DFT results

formula, symmetry, case, functional, remark, result, experimental value
full-Heusler Mn₂VGa, -, -, LAK, -, lattice constant a 6.203 Å, "a = 5.914 Å (polycrystal, powder XRD)"
Ta2NiS5, Cmcm, -, r²SCAN+D3, -, volume 19.6 Å³/atom, -
C15 ScIr₂, -, -, RPBE, -, volume 17.2 Å³/atom, volume = 16.53 Å³/atom (diffraction)
palladosilicide (palladium silicide), -, -, DFT (PBE), -, longitudinal speed of sound 5.13 km/s; transverse speed of sound 2.31 km/s; Debye temperature 311 K, "Debye temperature = 337 K (calorimetric, low-temperature specific heat)"
gold(I) iodide (AuI), "P4₂/ncm, tetragonal", -, B3LYP, it relaxed far from the starting structure, formation energy -0.28 eV/atom, formation enthalpy = 0.8 kJ/mol (298 K)
rutile titanium dioxide, "P4₂/mnm, tetragonal", -, BEEF-vdW, -, formation energy -3.02 eV/atom, "formation enthalpy = -945 kJ/mol (rutile, 298 K)"
D019 yttrium trialuminide, -, -, "MACE-MPA-0 (a learned potential that was trained on PBE), at its own relaxed structure and not DFT's", -, volume 19.5 Å³/atom, -
NaInSe₂, "R3̄m, rhombohedral", -, revPBE, -, volume 25.8 Å³/atom, volume = 23.79 Å³/atom (diffraction)
tantalum (Ta), "Im3̄m, cubic", -, vdW-DF2, -, elastic constant C33 238 GPa; elastic constant C44 65.6 GPa; elastic constant C66 65.6 GPa, "C44 = 82.49 GPa (single crystal, 300 K)"
CsCl-type TlI, Pm-3m, -, r²SCAN0, -, calculated least direct gap 3.54 eV, "TlI (Cmcm): band gap = 2.87 eV (single crystal, 2 K, polarised reflectance)"
Tl₂CeP₂S₇, "P2₁/c, monoclinic", -, optB88-vdW, -, volume 25.6 Å³/atom, "volume = 25.06 Å³/atom (175 K, diffraction)"
trigonal cesium antimony chloride, "P321, trigonal", r2SCAN+rVV10 optimized structure, G₀W₀@PBE, -, calculated least direct gap 3.82 eV, "Cs3Sb2Cl9 (orthorhombic beta phase, Pnma): optical gap = 2.86 eV (UV-vis absorption)"
aluminium iodide (AlI₃), "P2₁/c, monoclinic", -, revTPSS, it relaxed far from the starting structure, formation energy -0.67 eV/atom, "formation enthalpy = -313.8 kJ/mol (298.15 K, evaluated thermochemical table)"
alpha-lithium nitride, -, -, HSE06 hybrid DFT, -, calculated least direct gap 2.26 eV, -
perovskite potassium magnesium fluoride, -, -, HSEsol, without LO-TO splitting, highest zone-center phonon 477 cm-1, "highest zone-centre phonon = 456.7 cm⁻¹ (single crystal, infrared reflectivity at room temperature)"
PdSn2, I41/acd, -, DFT-LDA, -, lattice constant a 6.430 Å; lattice constant c 24.179 Å, "a = 6.49, c = 24.39 Å (low-temperature, tI48)"